Calculated properties

| compound | space group | method | remark | maximum zone-center phonon frequency (no LO-TO splitting) [cm⁻¹] | expt. |
|---|---|---|---|---|---|
| KTaO2Cl2 | #123 | r2SCAN | without LO-TO splitting | 492 | - |
| Li2Si3O7 | #57 | r²SCAN+rVV10 | without LO-TO splitting | 1267 | - |
| Tl3InBrCl3 | #160 | r²SCAN+rVV10 | without LO-TO splitting | 134 | - |
| WO3 | #161 | r²SCAN+rVV10 | without LO-TO splitting | 1064 | - |
| Bi2ThB2O8 | #166 | r²SCAN+rVV10 | without LO-TO splitting | 1018 | - |
| Na2TeO4 | #55 | PBEsol | without LO-TO splitting | 770 | - |
| SrCaIBr3 | P21 | r²SCAN+rVV10 | without LO-TO splitting | 193 | - |
| Cs4BaI6 | #139 | r²SCAN+rVV10 | without LO-TO splitting | 96 | - |
| Cu2BrCl | #166 | r2SCAN | without LO-TO splitting | 186 | - |
| LiZr2N3 | C2/m | r2SCAN | without LO-TO splitting | 665 | - |
| orthorhombic Ho2TiO5 | - | r2SCAN | without LO-TO splitting | 864 | - |
| ReTeS | F-43m | r²SCAN+rVV10 | without LO-TO splitting | 451 | - |
| CsTl(NO3)2 | #187 | r2SCAN | without LO-TO splitting | 1394 | - |
| alpha-LiBO2 | - | r2SCAN | without LO-TO splitting | 1491 | - |
| NaZn2Cl5 | #4 | r²SCAN+rVV10 | without LO-TO splitting | 334 | - |
| SmZrF7 | #14 | r2SCAN | without LO-TO splitting | 633 | - |
| CsCu2Br3 | Cmcm | r2SCAN | without LO-TO splitting | 183 | - |
| TlCuThTe3 | #63 | r²SCAN+rVV10 | without LO-TO splitting | 158 | - |
| V4MoO13 | P1 | r2SCAN | without LO-TO splitting | 1040 | - |
| Sr4As2O | #139 | r2SCAN | without LO-TO splitting | 357 | - |
| Ba3CaLa8Se16 | #81 | r²SCAN+rVV10 | without LO-TO splitting | 178 | - |
| CaZrF6 | P21/m | r2SCAN | without LO-TO splitting | 571 | CaZrF6 (Fm-3m): highest zone-centre phonon 637 cm⁻¹ (powder, 295 K, micro-Raman) |
| Cs2TeS2 | #36 | r²SCAN+rVV10 | without LO-TO splitting | 344 | - |
| NaBiS2 | #15 | r2SCAN | without LO-TO splitting | 232 | - |
| ScAl2N3 | #36 | r2SCAN | without LO-TO splitting | 736 | - |